DFT results

Formula & Symmetry & Case & Method & Remark & Theoretical band gap [eV] & experiment \\
\hline
In5AlP4As2 & P3m1 & +1% biaxial strain in the (11-20) plane & DFT-HSE06 & - & 0.87 & - \\
C10H15N3S8 & P1, No. 1 & - & HSE06+D3 & - & 2.56 & - \\
RhAgCu5Al & Pmm2, No. 25 & - & DFT-r2SCAN & - & 0.00 & - \\
ordered WS0.5SeTe0.5 & P3m1, No. 156 & -0.8% isotropic strain within the (0001) plane & GW (G0W0@r2SCAN) & - & 1.30 & - \\
CH6BF4N3 & R3m, No. 160 & P = 2 GPa & HISS & - & 8.22 & CH6BF4N3 (R3m) at ambient pressure: optical gap 6.42 eV (UV transmission cut-off edge) \\
RuGaCl6 & R-3, No. 148 & +1.5% isotropic strain within the (0001) plane & DFT-HSE06 & - & 1.67 & - \\
trigonal BaSi2 & P-3m1 & -2% uniaxial strain along [1-100] & MS-PBEl & - & 0.00 & unstrained BaSi2 (orthorhombic BaSi2 type, Pnma): band gap 1.3 eV (300 K, indirect) \\
TaNb2WC4 & R3m, No. 160 & same cell size and shape as ZrNb2WC4 & HSE12s & - & 0.00 & - \\
Ga5N2P2As & Imm2, No. 44 & under uniaxial strain of +2% in the [010] direction & evGW@r2SCAN & - & 1.58 & - \\
Ag2CrS2F & P-3m1, No. 164 & spin arrangement: tetrahedral & LDA+U & - & 0.42 & - \\
ordered NbS1.5Te0.5 & - & isolated sheet & WC & - & 0.00 & - \\
ZrSnSe2Te2 & P-3m1, No. 164 & same cell size and shape as ZrPtSe2Te2 & vdW-DF3-opt1 & - & 0.00 & - \\
IrRhIn4 & P4/mmm, No. 123 & - & SCAN & - & 0.00 & - \\
quadruple perovskite SrCu3Sn4O12 & - & - & DFT-r2SCAN & - & 1.69 & - \\
Cr7S8 & C2/m, No. 12 & - & DFT-HSE06 & not the ground state & 0.00 & - \\
AsTe & Fm-3m, No. 225 & [001] axis strained by +1%, remaining dimensions unchanged & DFT-HSE06 & - & 0.00 & - \\
Bi2SbAsS6Se2 & P1, No. 1 & - & DFT-HSE06 & - & 2.15 & - \\
SrLuAgSSe2 & Cmcm, No. 63 & - & DFT-HSE06 & - & 2.37 & - \\
chlorotrifluoromethane & Cmc21, No. 36 & P = 4.5 GPa & OFR2 & - & 7.03 & - \\
CaAuP & I-4m2 & - & DFT-HSE06 & - & 0.00 & - \\
BSe & R-3m & at 2 GPa & r2SCAN+D3(BJ) & - & 1.82 & - \\
ScGaB2O6 & R-3 & on the lattice of LuScB2O6 & DFT-HSE06 & - & 5.58 & - \\
Cu3Mo13 & Amm2, No. 38 & under +0.75% shear between [100] and [001] & DFT-HSE06 & - & 0.00 & - \\
PtCuF4 & Immm, No. 71 & under uniaxial strain of -1.5% in the [100] direction & PBEsol+DMFT & - & 0.00 & - \\
Sn7STe6 & C2/m & on the lattice of Pb7STe6 & N12-SX & - & 0.47 & - \\
Cd2BiSbO6 & R-3 & - & WC & - & 2.26 & - \\
Ba2PbBr3I3 & P-62m, No. 189 & - & DFT-HSE06 & - & 3.77 & - \\
NaBaTiBiO6 & F-43m & +0.5% biaxial strain in the (001) plane & DD-RSH-CAM & - & 3.07 & - \\
Ba2Pd3SiZn4 & C222, No. 21 & - & OFR2 & - & 0.00 & - \\
Sr2YScCu4Zn4 & C2/m & - & DFT-r2SCAN & - & 0.00 & - \\
WV2S6 & C2/m, No. 12 & - & r2SCAN+rVV10 & - & 0.00 & - \\
Mo2Ag3Co3 & Amm2, No. 38 & under uniaxial strain of +1.5% in the [010] direction & DFT-r2SCAN & - & 0.00 & - \\